When tetragonal MgGaCrO4 (P4122) is calculated with r2SCAN+U, the bulk modulus is 186 GPa.
When FePtSb6 (C2/m) is calculated with r2SCAN+rVV10, the bulk modulus is 98 GPa.
We ran DFT-r2SCAN on rhombohedral Zr3Fe8Al (R3m) and found that its bulk modulus is 141 GPa.
When tetragonal Ba2Pt3AuGa4 (P-4m2) is calculated with DFT-r2SCAN, the bulk modulus is 88 GPa.
When hexagonal Mg4NiCu (P6222) is calculated with DFT-r2SCAN, the bulk modulus is 66 GPa.
When CrSi2-type NbGe2 is calculated with DFT-r2SCAN, the bulk modulus is 155 GPa.
We ran DFT-r2SCAN on tetragonal WPt6Ag (P4/mmm) and found that its bulk modulus is 251 GPa.
In experiments on NiF2 (P42/mnm), the bulk modulus is 119 GPa. We ran r2SCAN+U on rutile-type NiF2 and found that its bulk modulus is 124 GPa.
When Bi2GaAlO6 (P21/c) is calculated with DFT-r2SCAN, the bulk modulus is 188 GPa.
When tetragonal Hf2Pd2Au2InAl (P-4m2) is calculated with DFT-r2SCAN, the bulk modulus is 157 GPa.
We ran DFT-r2SCAN on triclinic Ba3WO6 (P-1) and found that its bulk modulus is 84 GPa.
We ran DFT-r2SCAN on hexagonal Ca3PtGa3Si2 (P-62m) and found that its bulk modulus is 75 GPa.
We ran DFT-r2SCAN on orthorhombic YScCr2B8 (Pmc21) and found that its bulk modulus is 210 GPa.
We ran DFT-r2SCAN on orthorhombic GdScS3 (Pnma) and found that its bulk modulus is 80 GPa.
When rhombohedral CaV2O4 (R3m) is calculated with r2SCAN+U, the bulk modulus is 150 GPa.
When trigonal MoMn8Ru3 (P3m1) is calculated with DFT-r2SCAN, the bulk modulus is 134 GPa.
We ran DFT-r2SCAN on full-Heusler ScPd2Pb and found that its bulk modulus is 122 GPa.
When tetragonal NbGa2Al (I-4m2) is calculated with DFT-r2SCAN, the bulk modulus is 139 GPa.
When rhombohedral Na3Ir(NO2)6 (R-3m) is calculated with DFT-r2SCAN, the bulk modulus is 38 GPa.
When triclinic C6H6KNaO7 (P-1) is calculated with r2SCAN+rVV10, the bulk modulus is 25 GPa.
We ran r2SCAN+rVV10 on trigonal SiAs4Te7 (P-3m1) and found that its bulk modulus is 38 GPa.
When tetragonal YSc4In15 (P4/mmm) is calculated with DFT-r2SCAN, the bulk modulus is 64 GPa.
When Ti3NbMn4 (Pmmm) is calculated with DFT-r2SCAN, the bulk modulus is 125 GPa.
We ran DFT-r2SCAN on TaFe2B (Cmcm) and found that its bulk modulus is 239 GPa.
We ran r2SCAN+rVV10 on C2H12BI3N2 (P21/m) and found that its bulk modulus is 11 GPa.
We ran r2SCAN+U on Tutton salt Tl2Mn(SeO4)2·6H2O and found that its bulk modulus is 25 GPa.
We ran DFT-r2SCAN on orthorhombic Sr4GaON3 (Pbca) and found that its bulk modulus is 70 GPa.
When hexagonal HfZnIn (P63/mmc) is calculated with DFT-r2SCAN, the bulk modulus is 111 GPa.
When B2 LaIn is calculated with DFT-r2SCAN, the bulk modulus is 52 GPa.
When trigonal KCoAu3(CN)6 (P312) is calculated with DFT-r2SCAN, the bulk modulus is 35 GPa.
When SrIrIn5 (P4/mmm) is calculated with DFT-r2SCAN, the bulk modulus is 63 GPa.
We ran r2SCAN+rVV10 on monoclinic C8H4N8Tl2 (C2/c) and found that its bulk modulus is 21 GPa.